Calculated properties

Y6Sb3TeSe2 (C2/m, no. 12)
functional: OFR2
average DOS within approximately ±0.4 eV of the Fermi level: 0.386 states/eV per atom
ΔE_mix vs. P4/mmm Y2SbTe and P4/mmm Y2SbSe: -1.115 meV/atom

In3Te2S2 (C2/m)
functional: RPA@r²SCAN
remark: doubtful: it includes the strain energy of another functional's geometry
heat of formation: -0.51 eV/atom

chalcopyrite CuGaTe2 (I-42d), -3% uniaxial strain along [110]
functional: HSE06 hybrid DFT
lattice parameter along the a axis: 5.974 angstrom
lattice parameter c: 12.22 angstrom
crystallographic density D_x: 5.919 g cm⁻³
mean nearest-neighbor separation: 2.587 angstrom
minimum distance from Te to its nearest neighbors: 2.574 angstrom
longest Te–neighbour distance in the first coordination sphere: 2.641 angstrom
experiment: unstrained CuGaTe2 (chalcopyrite, I-42d): a = 6.013, c = 11.93 Å (298 K), density 5.95 g/cm³ (298 K)

ordered Ba0.25Ca0.75ZnGe (C2/m, no. 12)
functional: GGA-PBEsol
volume per atom: 22.4 Å³ per atom

W2VC2N (Amm2, no. 38), keeping the NbW2C2N lattice
functional: GGA-PBEsol
remark: doubtful
resistivity ρ at 300 K: 24.3 μΩ cm

Ti3S3Se2Te (R3, no. 146), at 1.5 GPa
functional: r2SCAN meta-GGA
average DOS within approximately ±0.2 eV of the Fermi level: 0.259 states/eV per atom

barium titanate (BaTiO3) (Amm2, no. 38), shear strain of +1.12% between the [100] and [001] directions
functional: PET-OMat-S+D3(BJ) (machine-learned potential)
elastic strain energy: 0.200 meV/atom
σ_shear: 0.908 GPa

CuScS2 (P3m1, no. 156)
functional: r²SCAN+D3(BJ)-ATM
frequency of the lowest Γ-point optical mode (negative values denote imaginary frequencies): 103.5 cm^-1
ε_∞ (isotropic average): 9.416
polarization-averaged long-wavelength refractive index: 3.069

Sn2In2Ca (P-3m1, no. 164), keeping the CaIn2Ge2 lattice
functional: DFT-LDA
calculated energy band gap: 0.00 eV

CaSb2SnO6 (R3, no. 146)
functional: MACE-MPA-0 (machine-learned potential)
heat of formation: -1.88 eV/atom

TiSe3 (P21/m)
functional: r²SCAN+D3(BJ)
frequency of the lowest Γ-point optical mode (negative values denote imaginary frequencies): 43.74 cm^-1

CdNaCl3 (Pm-3m, no. 221)
functional: GW (G0W0 from LDA)
calculated smallest direct gap: 4.934 eV

In2Ni2Sr (I4/mmm, no. 139)
functional: HSEsol
average DOS within approximately ±0.2 eV of the Fermi level: 0.503 states/eV per atom

tetragonal scheelite bismuth vanadate (I41/a, no. 88), +3% (110) biaxial strain
functional: PET-OMAD-S+D3(BJ) (machine-learned potential)
elastic strain energy: 14.06 meV/atom
mean biaxial stress (tension positive): 5.909 GPa

AlGaInSb3 (Cm, no. 8)
functional: AM05
remark: doubtful: it includes the strain energy of another functional's geometry
ΔE_mix vs. Cm Ga2AlSb3 and Cm In2AlSb3: 4.464 meV/atom

L12 Pd3Sn (Pm-3m), +2.4% biaxial strain in the (001) plane
functional: PET-OMat-S (machine-learned potential)
volume per atom: 16.8 Å³ per atom
experiment: unstrained Pd3Sn (Pm-3m): volume 15.71 Å³/atom (diffraction)

Cu2AgI4 (P-42m, no. 111), +1.2% (001) biaxial strain
functional: PET-MAD-S 1.6 (machine-learned potential)
volume per atom: 32.6 Å³ per atom

Hf2GeN (P63/mmc, no. 194), +2.4% (0001) biaxial strain
functional: HSE06 hybrid DFT
remark: without LO-TO splitting
highest-frequency Γ mode without LO–TO splitting: 511 cm^-1

Cr4MnMgSe8 (F-43m, no. 216)
functional: MACE-MPA-0 (machine-learned potential)
remark: without LO-TO splitting
highest-frequency Γ mode without LO–TO splitting: 277 cm^-1

Bi3In4SbS4 (P1, no. 1)
functional: HSE06+D3(BJ)
remark: doubtful: it relaxed to a cell whose proportions differ from the given one's by over 8%
heat of formation: -0.43 eV/atom

WBa2O5 (Pnma, no. 62)
functional: r2SCAN meta-GGA
longest O–neighbour distance in the first coordination sphere: 2.092 angstrom

ordered In0.5Al0.25Ga0.25S (P1, no. 1)
functional: PBE0
calculated smallest direct gap: 2.385 eV

SnTlMn (I4mm, no. 107)
functional: r2SCAN meta-GGA
remark: doubtful: it relaxed to a cell whose proportions differ from the given one's by over 8%
frequency of the lowest Γ-point optical mode (negative values denote imaginary frequencies): 34.92 cm^-1

AlAu (P213, no. 198)
functional: r²SCAN+SOC
volume per atom: 16.4 Å³ per atom

NiFeHfSi2 (I-4m2, no. 119), -2.4% uniaxial strain parallel to [001]
functional: PBEsol+DMFT
long-time d-shell moment in the paramagnet (maximum over sites): 0.466 Bohr magnetons
largest unscreened (instantaneous) d-shell local moment: 1.674 Bohr magnetons
mass enhancement m*/m: 1.455

ordered In0.5Ga0.25Al0.25P0.75Sb0.25 (Cm, no. 8)
functional: HSE06 hybrid DFT
average nearest-neighbor distance around In (CN = 4): 2.606 angstrom
average nearest-neighbor distance around Ga (CN = 4): 2.470 angstrom

SnRuMg (Pmmm, no. 47)
functional: GGA-PBEsol
heat of formation: -0.13 eV/atom

ordered In0.625Al0.25Ga0.125N (Cm, no. 8)
functional: GGA-PBEsol
heat of formation: -0.37 eV/atom

TiHf2S5Se (Cm, no. 8), +1.5% uniaxial strain parallel to [100]
functional: rVV10
volume per atom: 22.4 Å³ per atom

RhCu2Al4 (Cmmm)
functional: GGA-PBEsol
volume per atom: 14.2 Å³ per atom

PdNa2H4 (I4/mmm, no. 139)
functional: RPA@r²SCAN
heat of formation: -0.28 eV/atom

Nb2PdS4Se2 (C2/m, no. 12)
functional: r²SCAN+D3(BJ)
average nearest-neighbor distance around Se (CN = 3): 2.566 angstrom